Simulation summary

GAM gives rhombohedral Al2 Ga5 P3 Sb4 (space group R3m) (P = 6 GPa) a volume per atom of 24 Å³/atom.

evGW@r²SCAN predicts that orthorhombic Se2 Zr1 (space group Pbca) has a calculated minimum direct band gap of 1.368 eV. Experimentally, Se2 Zr1 (P-3m1) has a smallest direct gap of 1.61 eV.

DFT (PBEsol) gives tetragonal Hg1 Na2 S2 (space group I4/mmm) (remark: without LO-TO splitting) a highest-frequency Γ mode without LO–TO splitting of 372 1/cm.

DFT (PBEsol) gives trigonal Cu2 Hf1 Sc2 (space group P-3m1) a second-order elastic constant C33 of 131.1 GPa, a second-order elastic constant C44 of 36.64 GPa, a direction-averaged Drude plasma frequency of 2.645 eV, an intraband plasma energy for polarisation parallel to the basal plane of 2.739 eV, a free-carrier plasma energy in the c direction of 2.446 eV and a ρλ figure of merit for c-axis transport of 19.81 10⁻¹⁶ Ω m².

DFT (r2SCAN) predicts that cubic Ga1 In3 Sb4 (space group P-43m) (remark: without LO-TO splitting) has a highest-frequency Γ mode without LO–TO splitting of 193 1/cm.

SOGGA predicts that cubic Cs1 Na2 Sb1 (space group Fm-3m) (remark: without LO-TO splitting) has a highest-frequency Γ mode without LO–TO splitting of 134 1/cm.

rVV10 predicts that trigonal Hf2 S1 Se2 Te1 (space group P3m1) has a N(E) within ~0.2 eV of EF of 0.232 states/eV per atom, a shear modulus (VRH average) of 21.33 GPa, an isotropic Young's modulus in the Voigt–Reuss–Hill (VRH) scheme of 52.98 GPa, a second-order elastic constant C11 of 101.3 GPa, a second-order elastic constant C12 of 21.24 GPa and a second-order elastic constant C13 of 12.36 GPa.

DFT (PBEsol) predicts that trigonal Ca2 Se3 Sn1 (space group P-3m1) has a θD from the mean sound velocity of 291.3 K.

DFT (r2SCAN) gives tetragonal Au1 Pd2 (space group I4/mmm) a lattice parameter a of 2.815 Å, a unit cell dimension c of 11.93 Å, a density ρ of 14.40 g/cm3 and an average nearest-neighbor distance of 2.780 Å.

MS0 predicts that trigonal Cu3 Ge2 Ir4 (space group P-3m1) (in the Cu3Co4Ge2 lattice) has a N(E) within ~0.2 eV of EF of 0.461 states/eV per atom.

SCAN gives tetragonal Ge4 La1 Ti2 (space group I4/mmm) a N(E) within ~0.2 eV of EF of 0.414 states/eV per atom.

hybrid DFT (HSE06) predicts that tetragonal Ba2 Ir1 O4 (space group I4/mmm) (+1.2% shear, axes [100] and [001]) has a lowest zone-center optical phonon frequency (negative if imaginary) of 94.75 1/cm.

DFT (r2SCAN) predicts that orthorhombic Al1 Bi1 In1 Sb1 (space group Pmm2) (-1.6% equibiaxial strain in (010)) has a lattice parameter a of 4.475 Å, a lattice constant b of 4.626 Å, a unit cell dimension c of 6.369 Å, a density ρ of 5.953 g/cm3, an average nearest-neighbor distance of 2.734 Å and a shortest Al nearest-neighbour distance of 2.679 Å.

DFT (PBEsol) gives wurtz-stannite Ag2CdSiS4 (+2.4% shear, axes [010] and [100]) (remark: without LO-TO splitting) a highest-frequency Γ mode without LO–TO splitting of 512 1/cm.

hybrid DFT (HSE06) predicts that tetragonal Ir1 Ta1 (space group I41/amd) has a θD from the mean sound velocity of 305.9 K.

r²SCAN+rVV10 gives ZrTiMo (space group P3m1) a volume per atom of 18 Å³/atom.

DFT (PBEsol) gives orthorhombic La2 Ni2 Zn1 (space group Immm) an electron-phonon mass enhancement parameter λ of 0.737 and an average distance an electron travels between collisions at 300 K of 2.491 nm.

r²SCAN+SOC gives Ta3Mo2 (space group I4/mmm) a calculated electronic band gap of 0.0 eV.

vdW-DF3-opt1 predicts that VPt2Ni2 (space group C2/m) has a N(E) within ~0.2 eV of EF of 1.328 states/eV per atom.

PET-MAD-S 1.6+D3(BJ) (machine-learned potential) predicts that MgAl2Te4 (space group R-3m) has a lowest zone-center optical phonon frequency (negative if imaginary) of 32.65 1/cm, a lattice thermal conductivity (κxx + κyy + κzz)/3 at 300 K of 6.611 W/mK, a lattice thermal conductivity perpendicular to the c axis at 300 K of 9.186 W/mK, a c-axis lattice thermal conductivity at 300 K of 1.460 W/mK and a κl,avg (300 K, no isotope scattering) of 6.961 W/mK.

MACE-MPA-0+D3(BJ) (machine-learned potential) predicts that trigonal As2 Ba1 Hf1 O8 (space group P-3) has a shear modulus (VRH average) of 24.83 GPa, an isotropic Young's modulus in the Voigt–Reuss–Hill (VRH) scheme of 61.05 GPa, a second-order elastic constant C11 of 74.80 GPa, a second-order elastic constant C12 of 5.45 GPa, a second-order elastic constant C13 of 31.23 GPa and a second-order elastic constant C33 of 53.45 GPa.

PET-OMat-S (machine-learned potential) gives HfPb2GeO8 (space group Cmm2) (remark: without LO-TO splitting) a highest-frequency Γ mode without LO–TO splitting of 704 1/cm.

hybrid DFT (HSE06) predicts that rhombohedral B7 N1 P6 (space group R3) has a calculated electronic band gap of 2.3 eV.

DFT-LDA predicts that Ba3AlO (space group Pm-3m) (on the lattice of Ba3InO) has a N(E) within ~0.2 eV of EF of 0.948 states/eV per atom.

SCAN+rVV10 predicts that tetragonal Sb1 Sn7 (space group I-42m) (in the Sn7Ge lattice) has a N(E) within ~0.2 eV of EF of 0.461 states/eV per atom.

DFT (PBEsol) predicts that orthorhombic Hf2 N3 V2 (space group Imm2) has a volume per atom of 11 Å³/atom.

PET-OMat-S (machine-learned potential) predicts that Hf3Ni2Ga (space group P4/mmm) has a shear modulus (VRH average) of 37.00 GPa, an isotropic Young's modulus in the Voigt–Reuss–Hill (VRH) scheme of 101.2 GPa, a second-order elastic constant C11 of 166.6 GPa, a second-order elastic constant C12 of 112.3 GPa, a second-order elastic constant C13 of 103.4 GPa and a second-order elastic constant C33 of 171.8 GPa.

GFN1-xTB (tight binding) gives zinc-blende BeSe (-0.5% equibiaxial strain in (001)) an energy relative to the unstrained structure of 0.444 meV atom⁻¹ and a mean in-plane stress σ∥ (positive = tensile) of -0.855 GPa.

DFT (PBEsol) gives trigonal Cu2 Mg2 P4 Sr3 (space group P-3m1) a volume per atom of 21 Å³/atom.

DFT (PBEsol) gives orthorhombic Al1 Ga3 In2 P6 (space group Pmm2) a bulk elastic modulus of 78 GPa.

DFT (r2SCAN) predicts that tetragonal BaO2 (space group I4/mmm) (+0.75% uniaxial strain along [001]) (remark: doubtful: two programs disagree under PBEsol) has a unit cell dimension c of 6.909 Å and a shortest Ba nearest-neighbour distance of 2.714 Å. As measured, unstrained BaO2 (tetragonal CaC2 type, I4/mmm) has a = 3.815, c = 6.851 Å (298 K).

HSE06+BSE predicts that trigonal C1 Gd2 N2 O2 (space group P-3m1) (remark: doubtful) has an Eb (lowest direct exciton) of 0.680 eV and a 589 nm refractive index with excitonic contributions included of 2.058.